spinel FeCr2S4 (No. 227), (001)-plane biaxial strain: -1.5% / DFT (PBEsol) (remark: not the ground state; doubtful) / density of states within about 0.4 eV of the Fermi level 0.741 states/eV per atom / spin polarisation near the Fermi level -44.22 %
Hf2TiS5Se, 2D slab, at the lattice parameters of Hf2ZrS5Se / DFT (PBEsol) / electron affinity 5.59 eV
tetragonal Co3SSe2 (No. 129), at the lattice parameters of Fe3SSe2 / rev-vdW-DF2 / magnetic moment 0.14 μB per atom
KLiTa2O6 (R3), +1.5% biaxial strain in the (0001) plane / DFT (r2SCAN) / computed smallest direct gap 3.201 eV
rhombohedral PbSnCS (No. 160) / DFT-LDA / formation energy 0.53 eV per atom
wurtzite HgTe / DFT (r2SCAN) / volume 35.6 Å³ per atom; vs experiment: HgTe (F-43m): volume 33.70 Å³/atom (diffraction)
Pt2BeAg (Fm-3m) / DFT (PBE) / formation energy -0.08 eV per atom
cubic LiAg7 (No. 225), ε_[110] = +1.6%, uniaxial / DFT-LDA / density 9.984 g/cm³ / mean distance to the nearest neighbour 2.810 Å / shortest distance from Ag to its first shell of neighbours 2.810 Å / longest distance from Ag to its first shell of neighbours 2.859 Å / mean transverse strain -0.536 %
Ru (P63/mmc) / vdW-DF-cx / volume 13.5 Å³ per atom
FeMn2PtNi4 (P4mm) / MACE-MPA-0 (machine-learned potential) / elastic constant C44 119.8 GPa / Poisson's ratio (Hill average) 0.260 / longitudinal speed of sound in a polycrystal 5.087 km/s / transverse speed of sound in a polycrystal 2.898 km/s / elastic Debye temperature 418.2 K
CdCl2-type NiCl2, (0001)-plane biaxial strain: -1% / rev-vdW-DF2 / largest spin moment on one atom 1.418 μB / energy relative to the unstrained cell 1.833 meV/atom / mean in-plane stress, positive in tension -1.246 GPa; vs experiment: unstrained NiCl2 (CdCl2 type, R-3m): ordered moment 2.11 μB (for Ni)
InTe, 2D slab / DFT (PBE) / ionization energy 5.41 eV